Crystal  Symmetry  Case  Functional  Remark  Highest zone-center phonon frequency [cm⁻¹]  experiment
rhombohedral TaNb2N3  No. 155  -  PBEsol  without LO-TO splitting  575  -
SrCaNb2O6  P4/mmm  -  SevenNet-l3i5 (machine-learned potential)  without LO-TO splitting  666  -
trigonal ordered W0.75Mo0.25N  No. 156  -  PET-OMat-S (machine-learned potential)  without LO-TO splitting  709  -
SrAuBi  P63/mmc  -  r²SCAN  without LO-TO splitting  124  -
ScInN2  R-3m  -  rev-vdW-DF2  without LO-TO splitting  575  -
trigonal Te  No. 152  at 4 GPa  LDA  without LO-TO splitting  129  Te (P3221) at ambient pressure: highest zone-centre phonon = 141 cm⁻¹ (Raman at room temperature)
rhombohedral LaLuFe2O6  No. 155  -  MACE-MPA-0 (machine-learned potential)  without LO-TO splitting  520  -
tetragonal PbTi2SnO6  No. 123  -  SevenNet-0 (machine-learned potential)  without LO-TO splitting  663  -
Mg2CdZnO4  P3m1  -  LDA  without LO-TO splitting  630  -
orthorhombic Mg3NiC4  No. 71  -  PET-OMat-S (machine-learned potential)  without LO-TO splitting  1408  -
trigonal ordered GaTe0.5Se0.5  No. 164  -3.6% strain along the [0001] axis, no transverse cell relaxation  PBE+D3(BJ)  without LO-TO splitting  299  -
cubic MoSTe  No. 216  -  SevenNet-0 (machine-learned potential)  without LO-TO splitting  360  -
rhombohedral SrZrPt2Bi2  No. 160  -  PBE  without LO-TO splitting  200  -
CdZn4S3Se2  R3m  -  r²SCAN  without LO-TO splitting  338  -
ferroelectric orthorhombic ZrO2  -  at 7.5 GPa  PBEsol  without LO-TO splitting  737  ZrO2 (monoclinic, P21/c) at ambient pressure: highest zone-centre phonon = 757 cm⁻¹ (highest Raman-active mode, Raman spectroscopy)
Cd2TeS  P-4m2  -  PBEsol  without LO-TO splitting  237  -
hexagonal Ru3Ni  No. 187  +3% biaxial strain parallel to (0001)  r²SCAN  without LO-TO splitting  278  -
hexagonal close-packed Y  -  under uniaxial strain of -0.75% in the [11-20] direction  PBEsol  without LO-TO splitting  152  -
wurtzite GaAs  P63mc  -0.8% uniaxial strain along [1-100]  GFN1-xTB (tight binding)  without LO-TO splitting  220  GaAs (P63mc): highest zone-centre phonon = 267 cm⁻¹ (nanostructure, Raman scattering at room temperature)
orthorhombic ordered Ta1.5Nb0.5O5  No. 38  -  PET-MAD-S 1.6 (machine-learned potential)  without LO-TO splitting  999  -
rhombohedral ZnHfO3  No. 161  -  PET-MAD-S 1.6 (machine-learned potential)  without LO-TO splitting  766  -
tetragonal TiAuAg2  No. 123  -  EAM (force field)  without LO-TO splitting  207  -
AuCu3-type YSn3  No. 221  under uniaxial strain of -2.4% in the [111] direction  PBEsol  without LO-TO splitting  162  -
cubic CoN  No. 216  -3.6% strain along the [111] axis, no transverse cell relaxation  PBE  without LO-TO splitting  663  -
MoReS4  -  2D sheet  CHGNet 0.3.0 (machine-learned potential)  without LO-TO splitting  418  -
cubic LaAlO3  -  under uniaxial strain of -1% in the [110] direction  PBE  without LO-TO splitting  658  -
rock-salt CsH  Fm-3m  -  PBEsol  without LO-TO splitting  402  -
B1 InN  -  -  r²SCAN  without LO-TO splitting  288  InN (F-43m): highest zone-centre phonon = 457 cm⁻¹ (film, Raman scattering)
cubic Ag2SnBr6  No. 225  -  PET-OMAD-S (machine-learned potential)  without LO-TO splitting  230  -
cubic CuBaH3  No. 221  -  SevenNet-0 (machine-learned potential)  without LO-TO splitting  745  -
rutile TiO2  P42/mnm  -0.5% biaxial strain in the (001) plane  PBEsol  without LO-TO splitting  805  unstrained TiO2 (rutile, P42/mnm): highest zone-centre phonon = 826 cm⁻¹ (single crystal, B2g mode)
AlN  Fm-3m  +1% biaxial strain in the (111) plane  PBEsol  without LO-TO splitting  445  AlN (F-43m): highest zone-centre phonon = 646 cm⁻¹ (film, infrared spectroscopic ellipsometry)